First-principles data

orthorhombic InOTi3 (space group Cmcm, #63), at 3 GPa; PBEsol+DMFT; largest lasting moment of a d shell in the paramagnet 0.241 μB; largest instantaneous moment of a d shell 1.649 μB; mass enhancement of the quasiparticles 1.299
rhombohedral COSe (space group R3m, #160), +3% biaxial strain in the (10-10) plane; GLLB-SC (remark: doubtful); hole mass (harmonic mean over directions) 2.959 m_e
tetragonal CuPd6Pt (space group P4/mmm, #123), on the lattice of PtPd6Au; LDA; density of states within about 0.2 eV of the Fermi level 1.850 states/eV per atom
hexagonal PdTlY (space group P-62m, #189); PBEsol; formation energy -0.71 eV/atom
orthorhombic Co3Mo2Ru3 (space group Amm2, #38); PET-OMat-S (machine-learned potential); volume 13.0 Å³/atom
AgCu2MnSe4 (space group Ama2); PBEsol; volume 21.1 Å³/atom
triclinic ClCuI (space group P1, #1), P1 order with 50% unlike pairs; PBEsol; formation energy -0.43 eV/atom
Mn2AlB2 MAB phase (space group Cmmm), +1% uniaxial strain along [001]; PBEsol; volume 8.9 Å³/atom; vs observed: unstrained Mn2AlB2 (Cmmm): volume 9.35 Å³/atom (diffraction)
orthorhombic CdCl3Li (space group Cmc2_1, #36); HSE06+D3(BJ); mean electron effective mass 0.45 m_e
Sr3Sc2HfO9 (space group P-3m1); r2SCAN; density 5.371 g/cm³; mean distance to the nearest neighbour 2.214 Å; lattice constant a 5.813 Å; lattice constant c 7.134 Å; mean distance from the Hf site to its 6 nearest neighbours 2.042 Å
monoclinic Br2CdI4InRb (space group C2, #5), +1.5% biaxial strain in the (001) plane, other dimensions held; PET-MAD-S 1.6 (machine-learned potential); energy relative to the unstrained cell 2.192 meV/atom; mean in-plane stress, positive in tension 0.538 GPa
monoclinic MgO5Te2 (space group C2/c, #15); PBEsol; mean electron effective mass 0.59 m_e
Sn2SSeTe2 (space group P2); r2SCAN (remark: doubtful: it includes the strain energy of another functional's geometry); energy relative to the C2 order with 100% unlike pairs 0.677 meV/atom
rhombohedral Ca6N6OW2 (space group R-3, #148), at 6 GPa; AM05; hole mass (harmonic mean over directions) 0.808 m_e
trigonal CoNiSb4V2 (space group P-3m1, #164); PBEsol; density of states within about 0.2 eV of the Fermi level 0.762 states/eV per atom
monoclinic RbSe2Ti (space group C2/c, #15); PBEsol; formation energy -1.16 eV/atom
orthorhombic Ca2LaPdPt2Sn3 (space group Amm2, #38); optPBE-vdW; density of states within about 0.2 eV of the Fermi level 0.557 states/eV per atom
IrCo4Al5 (space group P4/mmm); PBEsol; elastic constant C33 342.4 GPa; elastic constant C44 145.9 GPa; Poisson's ratio (Hill average) 0.252; longitudinal speed of sound in a polycrystal 6.766 km/s; transverse speed of sound in a polycrystal 3.894 km/s; elastic Debye temperature 566.9 K
orthorhombic silver antimony disulfide (space group Pnma, #62), at 3 GPa; M08-HX; onset of strong absorption (10 per μm) 4.811 eV; reflectance at 589 nm 21.30 %; refractive index at 589 nm 2.714; extinction coefficient at 589 nm 0.000; refractive index at 193 nm 2.990; extinction coefficient at 193 nm 2.371
monoclinic PtSe3TeV (space group Pm, #6); r2SCAN+D3(BJ); volume 22.2 Å³/atom
HfAl8 (space group I4/mmm); HSE06; lowest optical phonon at the zone centre (negative if imaginary) 120.3 cm⁻¹
orthorhombic GeTi (space group Cmmm, #65); MS2 (remark: doubtful: it includes the strain energy of another functional's geometry); formation energy -0.56 eV/atom
Fe8Al2Si (space group C2/m), spins alternating (010) planes; rMS-RPBEl; density of states within about 0.4 eV of the Fermi level 0.945 states/eV per atom; largest spin moment on one atom 1.883 μB
trigonal C2GeSi (space group P3m1, #156), at 4 GPa; HSE06; change in volume -1.786 %
monoclinic AlIn2Sb3 (space group Cm, #8); SevenNet-0 (machine-learned potential); formation energy -0.13 eV/atom
monoclinic Ge3Nb2Zr2 (space group C2/m, #12); PBEsol; volume 18.0 Å³/atom
KMnVF6 (space group P312), -3% biaxial strain in the (0001) plane, other dimensions held; HLE16; theoretical band gap 0.48 eV
Nb2NiBi (space group P21/m), +1% biaxial strain in the (010) plane; v2-sregTM; density of states within about 0.2 eV of the Fermi level 0.839 states/eV per atom
hexagonal N2TaW (space group P-6m2, #187), -3.6% biaxial strain in the (0001) plane; optB88-vdW; density of states within about 0.2 eV of the Fermi level 0.381 states/eV per atom; mean Fermi velocity 5.964 10⁵ m/s; energy relative to the unstrained cell 64.85 meV/atom; mean in-plane stress, positive in tension -29.44 GPa
triclinic Co3Ni4RuSi4 (space group P-1, #2), -1% biaxial strain in the (100) plane; r2SCAN; longest distance from Si to its first shell of neighbours 2.813 Å; strain normal to the (100) plane 1.009 %
triclinic Al8Fe9In4 (space group P1, #1), +2.25% biaxial strain in the (100) plane; PBEsol; density of states within about 0.4 eV of the Fermi level 0.634 states/eV per atom; spin polarisation near the Fermi level -38.83 %; largest spin moment on one atom 2.138 μB; energy relative to the unstrained cell 10.58 meV/atom; mean in-plane stress, positive in tension 4.950 GPa
tetragonal Co2Si2Zr (space group I4/mmm, #139); PBEsol; volume 13.1 Å³/atom